| Crystal | Symmetry | Case | Theory | Remark | Result | observed |
|---|---|---|---|---|---|---|
| BeZn4S5 | I-4m2 | - | PET-OMAD-S (machine-learned potential) | - | V/N 18 Å³ per atom | - |
| CrPS4 (chromium thiophosphate) | - | sheet | rSCAN | - | calculated VBM–CBM gap 1.3 eV | - |
| PbCdTe2 | I4/mcm | at 3 GPa | SevenNet-0 (machine-learned potential) | - | V/N 29 Å³ per atom | - |
| MoSSe | P-6m2 | -1.6% uniaxial strain along [1-100] | GFN1-xTB (tight binding) | doubtful: it relaxed to a cell whose proportions differ from the given one's by over 8% | lowest ω_opt(Γ) (< 0 if imaginary) 18.44 cm-1 | - |
| GeBi2S4 | R-3m | - | rev-vdW-DF2 | - | crystal density 6.289 g/cm3; mean distance to the closest neighbouring atom 2.611 Å; cell parameter a 3.581 Å; average nearest-neighbor distance at the 6-coordinate S site 2.962 Å | - |
| PbSnSbF | Amm2 | - | rev-vdW-DF2 | - | density of electronic states g(E) within roughly 0.2 eV on either side of the Fermi level 0.423 states/eV per atom; average Fermi velocity 6.041 10⁵ m/s | - |
| YSc2AlN4 | P2/m | -4.5% uniaxial strain along [010], other dimensions held | DFT (PBEsol) | - | mean distance to the closest neighbouring atom 2.154 Å; distance from scandium to the closest atom in its first coordination shell 2.140 Å; longest Sc–neighbour distance in the first coordination sphere 2.283 Å | - |
| ordered Hg0.5Zn0.5Te0.25Se0.75 | Fmm2 | - | PET-OMat-S (machine-learned potential) | - | formation enthalpy -0.4 eV/atom | - |
| CoZnO2 | P3m1 | spins ferromagnetic | DFT (PBE) | - | highest spin moment of any atom 2.436 Bohr magnetons | - |
| Co4HfNbSi4 | Cmmm | +1.6% biaxial strain in the (010) plane | DFT (PBE) | - | density of electronic states g(E) within roughly 0.2 eV on either side of the Fermi level 0.578 states/eV per atom; E_strained − E_unstrained 7.048 meV/atom; mean in-plane stress (negative in compression) 5.212 GPa | - |
| CsPbI3 | P4/mbm | -3% biaxial strain in the (001) plane | DFT (PBEsol) | - | E_strained − E_unstrained 10.12 meV/atom; mean in-plane stress (negative in compression) -1.244 GPa | - |
| Mg3FeSi2O8 | Pmc21 | +1.5% uniaxial strain along [010] | r2SCAN meta-GGA | - | highest spin moment of any atom 3.658 Bohr magnetons; E_strained − E_unstrained 1.859 meV/atom; uniaxial normal stress (compression negative) 4.055 GPa | - |
| LaYAl2O6 | P-3m1 | - | MACE-MPA-0 (machine-learned potential) | - | Voigt–Reuss–Hill shear modulus 35.46 GPa; Hill-averaged Young's modulus 98.52 GPa; second-order elastic constant C11 149.7 GPa; second-order elastic constant C12 137.7 GPa; second-order elastic constant C13 133.7 GPa; second-order elastic constant C33 268.9 GPa | - |
| ordered KBr0.5Cl0.5 | P4/mmm | - | GW (G0W0 from LDA) | - | calculated VBM–CBM gap 6.9 eV | - |
| chalcopyrite silver indium telluride | - | - | AM05 | doubtful: the gap is so narrow that the bands may be crossed or inverted | calculated direct gap E_g,dir 0.108 eV | smallest direct gap 1.12 eV (300 K, absorption) |
| ordered Ga0.625Al0.375Se | P3m1 | - | PET-OMat-S+D3(BJ) (machine-learned potential) | - | V/N 24 Å³ per atom | - |
| Ti3BC2 | I4/mmm | at 16 GPa | DFT (PBE) | - | cell parameter a 3.045 Å; unit-cell edge length c 12.87 Å; crystal density 4.966 g/cm3; mean distance to the closest neighbouring atom 2.112 Å | - |
| Cs2PdC2 | P-3m1 | - | DFT (PBE) | - | V/N 30 Å³ per atom | volume 29.02 Å³/atom (diffraction) |
| ordered Mg0.5Cd0.5In0.5Ga1.5O4 | R3m | - | revPBE | - | calculated VBM–CBM gap 2.0 eV | - |
| ordered In0.5Ga1.5O3 | R3 | -0.75% uniaxial strain along [0001] | DFT (PBEsol) | doubtful | harmonic mean of the directional hole effective masses 1.553 mₑ | - |
| ordered Ba0.5Ca0.5CdSi | Pmm2 | - | RPBE | - | formation enthalpy -0.3 eV/atom | - |
| Zn2SnHfO6 | R3 | - | MACE-MPA-0 (machine-learned potential) | - | second-order elastic constant C44 78.17 GPa; Poisson's ratio ν_H in the Hill approximation 0.249; speed of sound (longitudinal, polycrystalline) 5.688 km/s; polycrystalline shear wave velocity 3.286 km/s; elastic Debye temperature θ_D 475.6 K | - |
| Mn2CO | R-3m | - | PET-OMat-S (machine-learned potential) | - | Voigt–Reuss–Hill shear modulus 53.96 GPa; Hill-averaged Young's modulus 139.5 GPa; second-order elastic constant C11 189.6 GPa; second-order elastic constant C12 56.85 GPa; second-order elastic constant C13 77.97 GPa; second-order elastic constant C33 208.2 GPa | - |
| TaAl5 | P6_322 | - | WC | - | formation enthalpy -0.2 eV/atom | - |
| Nb3WO8 | Cmmm | - | PET-OMat-S (machine-learned potential) | - | lowest ω_opt(Γ) (< 0 if imaginary) 95.26 cm-1 | - |
| MgAl2HfO6 | R32 | - | DFT-LDA | - | m_e* 0.48 mₑ | - |
| RuCo2Ni | P3m1 | - | DFT (PBE) | - | density of electronic states g(E) within roughly 0.2 eV on either side of the Fermi level 1.160 states/eV per atom; average Fermi velocity 2.833 10⁵ m/s; spin polarization P close to the Fermi level -28.39 %; highest spin moment of any atom 1.698 Bohr magnetons | - |
| CaCuOS | Pmmm | - | DFT (PBEsol) | doubtful | density of electronic states g(E) within roughly 0.2 eV on either side of the Fermi level 0.230 states/eV per atom | - |
| LaPdGa2 | Cmmm | -1% uniaxial strain along [001] | DFT (PBE) | - | V/N 22 Å³ per atom | - |
| LiMgF3 | Pm-3m | - | HSE06@PBE | - | calculated VBM–CBM gap 8.0 eV | - |
| Mn2FeAs2O8 | P2_1/c | - | PBE+U | - | cell parameter a 5.512 Å; lattice parameter b 8.757 Å; unit-cell edge length c 9.421 Å; angle β between the conventional lattice vectors a and c 120.9 degrees | - |
| zinc-blende GaN | F-43m | +1% uniaxial strain along [111] | PBE0@PBE | - | calculated VBM–CBM gap 3.6 eV | unstrained GaN (cubic, F-43m): band gap 3.3 eV |